Task: estimate the LDA result for YCsSe₂ (R3̄m, No. 166) (remark: doubtful: it includes the strain energy of another functional's geometry).
Answer: ΔHf -1.78 eV/atom

Task: estimate the r2SCAN+rVV10 result for PbSiC₃ (R3̄m, No. 166).
Answer: calculated density 5.846 g/cc, ⟨dNN⟩ 1.724 Å, a-axis lattice constant 3.149 Å, c 53.85 Å and average Pb-site bond length (4 nearest neighbors) 2.529 Å

Q: What does MACE-MPA-0 (machine-learned potential) give for Ta2Ti2CN3 (P3m1)?
A: The ΔHf is -1.01 eV/atom.

Measurements on NbAs (I41md) find a Debye temperature of 450 K (Weyl semimetal phase, single crystal, calorimetric, thermal relaxation calorimetry).
Task: estimate the PET-OMAD-S (machine-learned potential) result for NbAs (I41md).
Answer: single-crystal elastic constant C44 76.58 GPa, Voigt-Reuss-Hill Poisson ratio ν_VRH 0.291, isotropic aggregate VP 5.617 km s⁻¹, transverse wave speed cT in a polycrystalline solid 3.052 km s⁻¹ and Debye characteristic temperature from elastic data 392.7 K

Q: What does r2SCAN give for Ir₂LaGeSi (I4mm, No. 107)?
A: The density of states N(E) averaged over approximately EF ± 0.2 eV is 0.330 states/eV per atom, the directionally averaged bare plasma frequency is 4.096 eV, the Drude plasma frequency for light polarized in the basal plane is 3.245 eV, the unscreened plasma frequency along c is 5.409 eV, the product of resistivity and electron mean free path, averaged over directions is 18.93 10⁻¹⁶ Ω m² and the ρλ perpendicular to the c-axis is 28.32 10⁻¹⁶ Ω m².

Task: estimate the OFR2 result for LuBr2I (Cmcm).
Answer: CBM effective mass 0.72 m₀

Task: estimate the r2SCAN+SOC result for AlCr₅ (P4/mmm, No. 123) (remark: doubtful).
Answer: density of states N(E) averaged over approximately EF ± 0.2 eV 0.165 states/eV per atom, largest on-site spin moment 2.787 μB and largest absolute orbital contribution to an atom's magnetic moment 0.011 μB

Task: estimate the revTPSS result for V₂SrBa₂O₈ (R3̄m, No. 166).
Answer: CBM effective mass 1.97 m₀

Experiment gives V2CuO6 (P-1) an ordered moment of 0.72 μB (triclinic, for Cu, 0 K, powder neutron diffraction with NMR extrapolation).
Q: What does PBEsol give for V₂CuO₆ (P1̄, No. 2)?
A: The largest on-site spin moment is 0.562 μB.

Q: What does HSE06 give for Ta₂ScLuO₈ (P2, No. 3)?
A: The calculated VBM–CBM gap is 5.79 eV.

Q: What does r2SCAN+SOC give for PtPdRb₄H₄ (Cmmm, No. 65)?
A: The atomic volume is 23.4 A^3/atom.

Task: estimate the r2SCAN+rVV10 result for Ti₃S₄Se₂ (Cm, No. 8).
Answer: ΔHf -1.50 eV/atom

Q: What does PBEsol give for InCuSc₂ (P4/mmm, No. 123) (pressure: 1 GPa)?
A: The min. optical phonon freq. at Γ (imag. as negative) is 110.9 1/cm.

Task: estimate the r2SCAN result for BaCsP (P4/nmm, No. 129).
Answer: calculated smallest direct gap 1.401 eV

Q: What does PET-OMAD-S (machine-learned potential) give for Cu2CaGeTe4 (I-42m) (remark: without LO-TO splitting)?
A: The highest Γ-point phonon frequency is 223 1/cm.

Q: What does PBEsol give for NiRhHg₃Mg (C2/m, No. 12) (pressure: 8 GPa)?
A: The density of states N(E) averaged over approximately EF ± 0.2 eV is 0.413 states/eV per atom.

Task: estimate the HSE12 result for 3R-AlAgO₂ (pressure: 6 GPa).
Answer: calculated smallest direct gap 4.534 eV

Task: estimate the HSE06 result for In2B5N4As3 (Cm).
Answer: density of states N(E) averaged over approximately EF ± 0.4 eV 0.141 states/eV per atom

Q: What does rVV10 give for Bi3SbSe2Te4 (R3m) (+1.5% uniaxial strain along [1-100])?
A: The strain energy is 1.100 meV atom⁻¹ and the applied uniaxial stress (σ > 0 for tension) is 0.715 GPa.

Task: estimate the MACE-MPA-0 (machine-learned potential) result for BaSrMn2Sn2Sb2 (Amm2).
Answer: transverse wave speed cT in a polycrystalline solid 1.655 km s⁻¹ and Debye characteristic temperature from elastic data 181.6 K

Task: estimate the MACE-MPA-0 (machine-learned potential) result for CrLi₂O₂ (P3̄m1, No. 164) (remark: not the ground state).
Answer: min. optical phonon freq. at Γ (imag. as negative) 84.49 1/cm

Q: What does TM give for CaSr₅As₄P₂ (Amm2, No. 38)?
A: The ΔHf is -1.12 eV/atom.

Q: What does LDA (VWN) give for GaNiPt₂ (P4/mmm, No. 123) (strained +4.5% in shear between [001] and [100])?
A: The density of states N(E) averaged over approximately EF ± 0.2 eV is 0.942 states/eV per atom, the average band velocity magnitude at EF is 2.717 10⁵ m/s and the largest on-site spin moment is 0.000 μB.

Q: What does PBEsol give for GaAgAu₂ (P4/mmm, No. 123) (in the unit cell of Pd₂AgGa)?
A: The density of states N(E) averaged over approximately EF ± 0.2 eV is 0.266 states/eV per atom, the average band velocity magnitude at EF is 10.38 10⁵ m/s, the directionally averaged bare plasma frequency is 8.792 eV, the Drude plasma frequency for light polarized in the basal plane is 8.898 eV, the unscreened plasma frequency along c is 8.576 eV and the product of resistivity and electron mean free path, averaged over directions is 8.277 10⁻¹⁶ Ω m².